DFT results

Q: What does DFT (LDA) give for HfSi₂Ti in P2₁/m?
A: The V/N is 15.4 Å^3/atom.

Q: What does DFT-PBE give for the (010) surface plane of AgCa₂Zn in Amm2 (8.1 Å film)?
A: The density of states within about 0.2 eV of the Fermi energy is 0.694 states/eV per atom.

Q: What does MACE-MPA-0 (machine-learned potential) give for Cd2SnO4 in Pbam?
A: The V/N is 13.2 Å^3/atom.
As measured, it has a volume of 12.51 Å³/atom (diffraction).

Task: estimate the DFT-PBEsol result for the (010) surface plane of CoMnP in Pnma (6.8 Å film).
Answer: mean nearest-neighbour (NN) spacing 2.218 Å, film thickness measured between the outermost atomic centers 5.227 Å and smallest interatomic separation 2.141 Å

Task: estimate the PW91 result for the (110) surface of BNbO4 in I41/amd (4.4 Å film).
Answer: ionization energy 7.79 eV

Q: What does DFT (r2SCAN) give for the (110) surface plane of NiPdZn₂ in Pmmm (8.6 Å film) (remark: doubtful: it includes the strain energy of another functional's geometry)?
A: The surface energy is 1.50 J/m2.

Task: estimate the DFT (LDA) result for the (100) surface plane of Bi₂Ga₃P in Imm2 (4.2 Å film).
Answer: E_vac − E_CBM 3.93 eV

Task: estimate the DFT-PBE result for the (112̄0) surface plane of Al₅As₂P₃ in R3m (7.9 Å film).
Answer: ionization energy 5.58 eV

Q: What does DFT-PBEsol give for the (100) surface of Si3GeSn2 in Imm2 (6.1 Å film, hydrogen-capped)?
A: The excess energy per unit surface area vs. the bulk and free H₂ molecules is 0.190 J/m2.

Q: What does DFT-PBEsol give for LaPt₂Si₂ in P4/nmm?
A: The density of states within about 0.2 eV of the Fermi energy is 0.527 states/eV per atom.

Task: estimate the rVV10 result for a sheet of ScBiSb2Te6 in Cm (3 layers) (remark: doubtful).
Answer: E_vac − E_CBM 5.59 eV

Task: estimate the DFT-PBE result for the (010) surface plane of Al₂As₃In in Imm2 (12.4 Å film).
Answer: ionization energy 5.13 eV

Task: estimate the DFT-PBEsol result for the (010) surface plane of Na₂Te (disodium telluride) in Pnma (9.6 Å film).
Answer: ionization energy 4.24 eV

Q: What does AM05 give for the (100) surface plane of HfNZr in Cmmm (15.0 Å film) (remark: doubtful: it includes the strain energy of another functional's geometry)?
A: The surface energy is 2.44 J/m2.

Q: What does PBE0@PBE give for a sheet of HfZrS4 in C2/m (1 layer)?
A: The calculated E_g (direct) is 2.764 eV.

Task: estimate the DFT-PBEsol result for B substituting for Si in gamma-dinickel orthosilicate (1 in 4).
Answer: lattice parameter a 7.927 Å, doped-site bond distance d_avg, averaged over the 4 nearest neighbours 1.528 Å and relative change in volume per atom -3.473 %

Task: estimate the LAK result for CdCr₁₂Ge₂Hg in Fm3̄.
Answer: calculated energy gap 0.00 eV

Task: estimate the DFT (LDA) result for the (100) surface of Pt2GeSi in Pmma (5.0 Å film) (remark: doubtful: it includes the strain energy of another functional's geometry).
Answer: surface energy 1.11 J/m2

Task: estimate the DFT-PBE result for the (010) surface plane of Ge₃Si₂Sn in Imm2 (12.1 Å film, hydrogen-capped).
Answer: calculated E_g (direct) 0.688 eV

Task: estimate the DFT (r2SCAN) result for a neutral Ti vacancy in TiPtGe in R3m (under -0.5% of biaxial strain in the (111) plane, 24-atom cell, from the pure elements).
Answer: defect formation energy 4.47 eV

Q: What does DFT (LDA) give for a 2D sheet of O₄PdW in Cmmm (1 layer) (remark: doubtful)?
A: The E_vac − E_F is 6.84 eV.

Q: What does PET-OMat-S (machine-learned potential) give for NiSi₂ (nickel disilicide) in Fm3̄m?
A: The formation energy from the elements is -0.35 eV per atom.
Measurements on it find a formation enthalpy of -86.5 kJ/mol (298 K).

Task: estimate the DFT (r2SCAN) result for cubic CsSrCl3 in Pm-3m.
Answer: electron band mass 0.42 m_e

Q: What does DFT-PBEsol give for O substituting for F in PbF₂ (plumbous fluoride) in R3̄m (under -3% of biaxial strain in the (111) plane, 1 in 16)?
A: The lattice parameter a is 4.041 Å, the c lattice constant is 10.51 Å, the doped-site bond distance d_avg, averaged over the 10 nearest neighbours is 2.733 Å and the relative change in volume per atom is -0.709 %.

Task: estimate the DFT-PBEsol result for Al substituting for Ge (site 1 of 3) in Ge₃Si₇ in Cm (1 in 9) (remark: doubtful: it includes the strain energy of another functional's geometry).
Answer: energy of substitution 0.79 eV

Task: estimate the DFT-PBEsol result for AlGa₂In₃N₆ in P3m1.
Answer: calculated largest gap near E_F 0.273 eV and calculated E_LUMO − E_HOMO 0.273 eV

Q: What does DFT-PBE give for the (101) surface plane of CuO (copper monoxide) in P4₂/mmc (5.1 Å film)?
A: The mean nearest-neighbour (NN) spacing is 1.862 Å, the film thickness measured between the outermost atomic centers is 3.578 Å and the smallest interatomic separation is 1.834 Å.

Task: estimate the DFT-PBEsol result for the (100) surface plane of B31 nickel monosilicide (5.2 Å film) (remark: doubtful: it includes the strain energy of another functional's geometry).
Answer: surface energy 2.41 J/m2

Q: What does HSE06@PBE give for a neutral missing S atom (site 4 of 4) in InKP₂S₇ in C2 (33-atom cell)?
A: The calculated largest gap near E_F is 3.017 eV and the calculated E_LUMO − E_HOMO is 3.017 eV.

Q: What does HSE06@PBE give for the (001) surface of diamond cubic Si in Fd-3m (10.9 Å film, hydrogen-capped)?
A: The E_vac − E_CBM is 3.54 eV.

Q: What does DFT-PBEsol give for a neutral Mg vacancy in MgCdSe2 in I-42d (32-atom cell)?
A: The mean outward relaxation of the nearest neighbours around the defect is -0.172 Å and the maximum change in position of a host atom is 0.177 Å.

Q: What does DFT-PBE give for BrCaCl₅Rb₂Sn in Amm2 (remark: doubtful: it includes the strain energy of another functional's geometry)?
A: The mixing energy relative to Rb₂Ca₂Cl₅Br and Rb₂Sn₂Cl₅Br in the Cmmm structure is 10.69 meV per atom.